DFT results

TaMo₂Be₂ intermetallic (P4/mbm, No. 127), (201)-oriented surface by DFT (r2SCAN) → work function 4.7 eV
Fe₅Ni intermetallic (Cmmm, No. 65) by DFT (r2SCAN) → largest atomic moment 3.03 μB, magnetisation 2.45 T, size of the spin polarisation at Fermi level 49 %, lead of parallel spins over the best other order 147 meV per magnetic atom
holmium hafnium oxide Ho₂Hf₂O₇ (Fd3̄m, No. 227) by hybrid DFT (HSE06) (remark: 4f levels left out) → calculated least direct gap 4.56 eV
Ba₂PCl (R3̄m, No. 166) by DD-r2SCANH with spin-orbit coupling → calculated band gap 2.4 eV
silver indium gallium telluride Ag₂InGaTe₄ (I4̄, No. 82) by an optimally tuned hybrid with spin-orbit coupling → calculated band gap 1.1 eV; vs observed: AgGa0.5In0.5Te2 (alloy, I-42d): band gap = 1.12 eV (film, 295 K, optical absorption edge)
nickel manganese oxide Ni₁₈MnO₂₀ (I4/mmm, No. 139) by r2SCAN+U → formation energy -1.3 eV per atom
calcium tin oxide Ca₆SnO₈ (Fm3̄m, No. 225) by r2SCAN with independent particles and HSE06's gap, at long wavelengths → long-wave birefringence by independent particles 0.000, long-wave refractive index by independent particles 1.79
praseodymium gallium carbide PrGaC (C2/m, No. 12) by DFT (r2SCAN) → formation energy -0.5 eV per atom
Fe13O15 (P-1) by Boltzmann equation in r2SCAN+U (remark: without scattering by spins) → ratio of the best direction's lattice thermal conductivity to the worst's at 300 K by the Boltzmann equation in r2SCAN+U 1.31, lattice thermal conductivity in its worst direction at 300 K by the Boltzmann equation in r2SCAN+U 3.15 W/(m K), mean lattice thermal conductivity at 300 K by the Boltzmann equation in r2SCAN+U 3.65 W/(m K), mean lattice thermal conductivity in r2SCAN+U at 300 K in grains of 50 nm 2.6 W/(m K)
Sr2Rh7P6 (P-421m) by r2SCAN+rVV10 → bulk modulus 148 GPa
lanthanum cobalt germanide LaCoGe₃ (I4mm, No. 107), (100)-oriented surface, spin-unpolarized by DFT (r2SCAN) → surface energy 1.1 J/m²
thorium dodecaboride (Fm3̄m, No. 225) by DFT (r2SCAN) → volume 8 Å³ per atom